Task: estimate the DFT-PBE result for Al2PAs [R3m] (+1% biaxial strain in the (0001) plane).
Answer: mean electronic relative permittivity 8.797

In the lab, Sr (P63/mmc) shows a density of 2.55 g/cm³ (hcp, 521 K, X-ray) and a = 4.32, c = 7.06 Å (hcp, higher-temperature allotrope).
Q: What does DFT-PBEsol give for hcp strontium?
A: The density is 2.775 g/cm³, the mean distance to the nearest neighbour is 4.192 Å, the lattice constant a is 4.192 Å, the lattice constant c is 6.889 Å and the mean distance from the Sr site to its 12 nearest neighbours is 4.201 Å.

Task: estimate the DFT-PBE result for BC8 silicon.
Answer: lowest optical phonon at the zone centre (negative if imaginary) 155.4 cm⁻¹

Q: What does DFT-PBE give for monoclinic PtPdGeSi [P2<sub>1</sub>/m] ((100) biaxial strain, ε<sub>∥</sub> = +1%, ε<sub>⊥</sub> = 0)?
A: The density of states within about 0.2 eV of the Fermi level is 0.289 states/eV per atom.

Task: estimate the HSE06@PBE result for monoclinic AgAlSSe [Cc].
Answer: calculated smallest direct gap 2.521 eV

Q: What does r2SCAN+rVV10 give for tetragonal ordered Ga<sub>0.75</sub>Al<sub>0.25</sub> [I4/mmm]?
A: The density of states within about 0.2 eV of the Fermi level is 0.394 states/eV per atom and the mean Fermi velocity is 14.81 10⁵ m/s.

Task: estimate the GLLB-SC result for a sheet of WMoSe4.
Answer: hole mass (harmonic mean over directions) 0.518 m_e

Q: What does DFT-PBE give for rhombohedral LaSc<sub>2</sub>LuO<sub>6</sub> [R32]?
A: The calculated smallest direct gap is 3.773 eV.

Q: What does PBE+U give for tetragonal Pb<sub>2</sub>TiCrO<sub>6</sub> [P4/mmm]?
A: The density of states within about 0.2 eV of the Fermi level is 0.362 states/eV per atom, the spin polarisation near the Fermi level is 77.74 % and the largest spin moment on one atom is 2.610 μB.

Q: What does DFT-PBEsol give for orthorhombic lutetium tantalate [Pnc2]?
A: The calculated smallest direct gap is 3.701 eV.

Q: What does PET-OMat-S (machine-learned potential) give for monoclinic Sn<sub>2</sub>Si<sub>4</sub>C<sub>3</sub>Ge<sub>3</sub> [Cm]?
A: The lowest optical phonon at the zone centre (negative if imaginary) is 44.58 cm⁻¹.

Task: estimate the SevenNet-0 (machine-learned potential) result for Ni2AlAs [Pmc21] (+3% biaxial strain in the (100) plane).
Answer: energy relative to the unstrained cell 5.501 meV/atom and mean in-plane stress, positive in tension 2.047 GPa

Q: What does DFT-PBE give for CoNiSi [P3m1]?
A: The formation energy is -0.4 eV per atom.

Q: What does DFT-r2SCAN give for rhombohedral InGa<sub>2</sub>AlO<sub>6</sub> [R3] (+1% uniaxial deformation along [1-100])?
A: The mean electron effective mass is 0.27 electron masses.

As measured, LaN (Fm-3m) has a volume of 18.62 Å³/atom (diffraction).
Task: estimate the PET-OMat-S (machine-learned potential) result for rock salt lanthanum nitride.
Answer: volume 19 Å³ per atom

Task: estimate the PBE+D3(BJ) result for Mg3ZnO4 [Cmmm] (-2.4% uniaxial strain along [010]) (remark: doubtful).
Answer: hole mass (harmonic mean over directions) 1.318 m_e